Calculations on Hf substituting for Zr in ZrIr2Pd (space group P4/mmm) (1 in 8) with r2SCAN yield an energy of substitution of -0.2 eV.

Calculations on the (100) surface of Rb2CdSnTe4 (space group I-42m) (8.8 Å film) with HISS yield a calculated E$_{g}$^dir of 2.422 eV.

With PBEsol, we obtain for a (100)-oriented surface of F$_{8}$NiPd$_{2}$ (space group C2/m) (t$_{film}$ = 4.5 Å) (remark: not the ground state; doubtful) a work function of 7.6 eV.

Calculations on the (10-11) surface of SrCu2Se2 (space group P-3m1) (9.5 Å film) with WC yield a calculated E$_{g}$^dir of 0.687 eV.

Calculations on Cu-site As in NiAs-type CuSn (6.25% As-doped) with PBEsol yield a N(E) within ~0.4 eV of E$_{F}$ of 0.355 states/eV per atom.

With r2SCAN, we obtain for a (100)-oriented surface of Cu$_{2}$GeSeTe$_{2}$ (space group Imm2) (t$_{film}$ = 8.5 Å) a work function of 5.0 eV.

Calculations on Np-site Y in neptunium trihydride (space group P-3m1) (on 1 of 12 sublattice sites) with PBEsol yield a cell length a of 3.623 angstrom, a c-axis length of 6.482 angstrom, an average bond length at the dopant site (11 nearest neighbors) of 2.267 angstrom and a volume change per atom of 0.359 %.

In experiments on undoped ZnGeP2 (I-42d), the band gap is 2.0 eV (single crystal, absorption edge and electroreflectance). With HSE06, we obtain for P-site Si in chalcopyrite zinc germanium phosphide (space group I-42d) (on 1 of 16 sublattice sites) (remark: doubtful: the moment doesn't fit the electron count, so bands are partly filled on this k-mesh) a calculated widest gap in the density of states around E$_{F}$ of 1.169 eV, a calculated energy of the lowest unoccupied state relative to the highest occupied state of 0.000 eV, a total magnetization of the cell of 0.750 μB and a maximum local spin moment of 0.137 μB.

Calculations on Rb2Cd2OS2 (space group P-1) with PBEsol yield a calculated bandgap energy of 1.5 eV.

Calculations on a (100)-oriented surface of B$_{2}$IrLaRu (space group I-4m2) (t$_{film}$ = 7.8 Å) with PBEsol yield a surface energy γ of 2.3 J/m2.

With PBEsol, we obtain for a neutral Zn interstitial in Zn3SbI3 (space group Pm) (28-atom cell) a largest atomic shift in the host crystal of 1.249 angstrom.

With r2SCAN+rVV10, we obtain for Ni substituting for Cu (site 1 of 3) in Cu3Ga3Se2Te4 (space group C2) (1 in 6) a total magnetization of the cell of 1 μB and a maximum local spin moment of 0.840 μB.

With HISS, we obtain for a neutral Cr-site vacancy in CoCr$_{4}$CuS$_{8}$ (space group F-43m) (28-atom supercell) a total magnetization of the cell of 22 μB and a maximum local spin moment of 3.012 μB.

With LDA, we obtain for a (11-20)-oriented surface of CoCuH$_{6}$K$_{2}$ (space group P-3m1) (t$_{film}$ = 5.6 Å) an E$_{vac}$ − E$_{CBM}$ of 1.9 eV.

With PBEsol, we obtain for a neutral Fe-on-P antisite defect (site 2 of 2) in FeMn$_{3}$P$_{2}$ (space group Pmc2$_{1}$) (24-atom supercell) a mean outward relaxation of the nearest neighbours around the defect of -0.020 angstrom and a largest atomic shift in the host crystal of 0.050 angstrom.

Calculations on a (110)-cut slab of Al$_{2}$Ca$_{4}$N (about 8 Å thick, orientation given in the ordered crystal's axes, with barium in place of the outermost calcium) with HSE12s yield a work function of 2.2 eV.

Calculations on a two-dimensional structure of ruthenium monosulfide (space group P4/nmm) (1L nanosheet) with vdW-DF2 yield a cleaving energy of 0.3 J/m2.

Calculations on ordered Ta$_{0.5}$Nb$_{0.5}$Pt$_{2}$Al$_{5}$ (space group Cmmm) with PET-OMat-S (machine-learned potential) yield a B$_{0}$ of 137 GPa.

With SOGGA11, we obtain for SSe$_{3}$Zr$_{5}$ (space group Cm) (remark: doubtful: it includes the strain energy of another functional's geometry) an E$_{form}$ of -1.3 eV per atom.

With HSE06, we obtain for a (11-20)-oriented surface of lanthanum lutetium oxide (space group P6$_{3}$/mmc) (t$_{film}$ = 5.7 Å) a valence band maximum below the vacuum level of 5.0 eV.

Calculations on a (001)-cut slab of CuNiTe (about 12 Å thick, orientation given in the ordered crystal's axes, with iron in place of the outermost copper) with PBEsol yield a N(E) within ~0.2 eV of E$_{F}$ of 0.680 states/eV per atom, a spin polarization P close to the Fermi level of -24.94 % and a maximum local spin moment of 2.875 μB.

With r2SCAN, we obtain for Fr2PoCl4Br2 (space group I4/mmm) an electron effective mass of 0.62 m_e.

Calculations on a neutral N-site vacancy (site 14 of 16) in ordered Si$_{1.25}$Ge$_{1.75}$N$_{4}$ (space group P1) (28-atom supercell, elemental reference states) with LDA (remark: doubtful: it includes the strain energy of another functional's geometry) yield an energy of formation of 4.3 eV.

With r2SCAN, we obtain for Zn substituting for Ge in A15 Nb3Ge (space group Pm-3n) (1 in 8) a N(E) within ~0.4 eV of E$_{F}$ of 1.071 states/eV per atom.